Simulation summary

## Rb2Ba2V3F12 [P-3]
r2SCAN+rVV10 results
ΔHf: -3.43 eV per atom

## NdThGeP [I41md]
r2SCAN+rVV10 results
ΔHf: -1.36 eV per atom

## NaCuNiF6 [P42nm]
r2SCAN+U results
volume per atom: 11.5 Å³ per atom

## Ba2Sr2Fe3O8 [I4/mmm]
r²SCAN results
volume per atom: 14.5 Å³ per atom

## Ba2CuO2Cl [R-3m]
GGA-PBE results
ρ: 4.40 g/cm^3
cohesive energy: 4.65 eV per atom

## NaCuSnS3 [Cmcm]
r2SCAN+rVV10 results
ρ: 4.25 g/cm^3
E_compound − E_competing phases: 105 meV per atom
cohesive energy: 3.64 eV per atom

## TlCdO2Cl [P21/m]
HSE results
calculated VBM–CBM gap: 1.19 eV

## Y3NiIr2Sn3 [P-62m], ISPIN = 1
r²SCAN results
ΔHf: -0.84 eV per atom

## Ge2(CN2)N2 [Pc]
r²SCAN results
shear modulus μ: 36 GPa
Young's modulus: 89 GPa

## K3P7 [R3m]
HSEsol results
volume per atom: 30.6 Å³ per atom

## Ta4CAs2N [P-3m1]
r²SCAN results
ΔHf: -0.66 eV per atom

## SbSiTe3 [R-3]
r2SCAN+rVV10 results
ρ: 5.43 g/cm^3
E_compound − E_competing phases: -38 meV per atom
cohesive energy: 3.14 eV per atom

## Y5CAs3 [P63/mcm]
r²SCAN results
ρ: 5.77 g/cm^3
E_compound − E_competing phases: 110 meV per atom
cohesive energy: 5.33 eV per atom
density of states at the Fermi level: 0.50 per eV per atom

## BiPd2AuO6 [Cmmm]
r2SCAN+rVV10 results
volume per atom: 12.7 Å³ per atom

## stibnite (Sb2S3) [Pnma]
r²SCAN results
volume per atom: 26.0 Å³ per atom
experimental value: volume = 24.38 Å³/atom (293 K, diffraction)

## half-Heusler HfCoBi [F-43m]
r²SCAN results
incompressibility: 136 GPa

## CsYHgSe3 [Cmcm], start: HSE06
G₀W₀@HSE06 results
lowest direct HSE06+G0W0 bandgap: 2.99 eV
minimum direct gap minus fundamental gap (G0W0 on HSE06): 0.00 eV
experimental value: band gap = 2.54 eV (single crystal, (001) face, single-crystal optical absorption)

## Mg2PdSb [Fm-3m]
r2SCAN+rVV10 results
volume per atom: 19.1 Å³ per atom

## YbZrF6 [Fm-3m]
r²SCAN results
volume per atom: 19.9 Å³ per atom

## CsBaCl3 [P4/mbm]
r2SCAN+rVV10 results
ΔHf: -2.67 eV per atom

## RbLiLu2S4 [R-3m], gap: HSE06, wavelength: 589, thickness: 500
an independent-particle absorption spectrum (r2SCAN+rVV10, shifted to HSE06's gap) results
Abbe value: 17.4

## RbMnCu3As2 [Pnma]
r2SCAN+rVV10 results
volume per atom: 19.1 Å³ per atom

## Ba2H2O [Pnma]
r2SCAN+rVV10 results
magnetization M: 0.00 μB per atom

## YOsO4 [P2/c]
r²SCAN results
ΔHf: -2.28 eV per atom

## Lu3SeSF5 [R3m]
G₀W₀@r2SCAN (with r2SCAN's spin-orbit coupling added) results
calculated direct bandgap Eg,dir (G0W0 with SOC): 4.17 eV
smallest vertical gap minus band gap by single-shot GW including spin-orbit effects: 0.00 eV

## CrBe4Al [R3m]
GGA-PBEsol results
volume per atom: 9.3 Å³ per atom

## Rb4NaCr3F12 [I41md]
r2SCAN+U results
magnetization M: 0.00 μB per atom

## KLi4Br5 [P21]
r²SCAN results
volume per atom: 28.3 Å³ per atom

## Bi4Be3O3 [P321]
r2SCAN+rVV10 results
volume per atom: 22.5 Å³ per atom

## RbCuSb2Se2S2 [Cmcm]
r2SCAN+rVV10 results
calculated minimum vertical gap between the valence and conduction bands: 0.05 eV

## YPt3Ga2 [P6/mmm]
r²SCAN results
ρ: 12.83 g/cm^3
cohesive energy: 5.44 eV per atom
density of states at the Fermi level: 0.29 per eV per atom

## CsCuTe2 [Pmmm]
r²SCAN results
magnetization M: 0.00 μB per atom